DFT results

* Li5Co2MnO8 (C2/m, No. 12): r2SCAN+U V/N 8.1 Å^3/atom
* NaV2HSe2 (C2/m, No. 12): r2SCAN+rVV10 V/N 17.6 Å^3/atom
* LaNiPt4 (P-6m2, No. 187): DFT (PBE) V/N 18.2 Å^3/atom
* Ca2AsI (R-3m, No. 166): DFT (PBE) V/N 31.4 Å^3/atom; vs expt.: volume 31.10 Å³/atom (diffraction)
* Ba2Ni3Te2O12 (R3, No. 146): r2SCAN+U V/N 14.5 Å^3/atom
* Cs2Cd3Te4 (Ibam, No. 72): r2SCAN meta-GGA V/N 39.5 Å^3/atom; vs expt.: volume 37.08 Å³/atom (diffraction)
* BaCdH4 (P21/c, No. 14): r2SCAN meta-GGA V/N 14.4 Å^3/atom
* 9R-BaGeO3 (R-3m): r2SCAN meta-GGA V/N 13.1 Å^3/atom
* LaAu5O8 (I-4, No. 82): r2SCAN meta-GGA V/N 13.8 Å^3/atom
* GdMgPt2 (Fm-3m): r2SCAN meta-GGA V/N 19.1 Å^3/atom
* IrSiS (P21/c, No. 14): r2SCAN meta-GGA V/N 15.9 Å^3/atom
* ThMn (Pm-3m): r2SCAN meta-GGA V/N 24.9 Å^3/atom
* Sr2MnZn2As2O2 (I4/mmm, No. 139): r2SCAN meta-GGA V/N 17.7 Å^3/atom
* Mn4Rh3Te4 (Amm2): r2SCAN+rVV10 V/N 20.2 Å^3/atom
* Ho5In3 (I4/m, No. 87): r2SCAN meta-GGA V/N 28.3 Å^3/atom
* COS (R3m, No. 160): r2SCAN+rVV10 V/N 20.3 Å^3/atom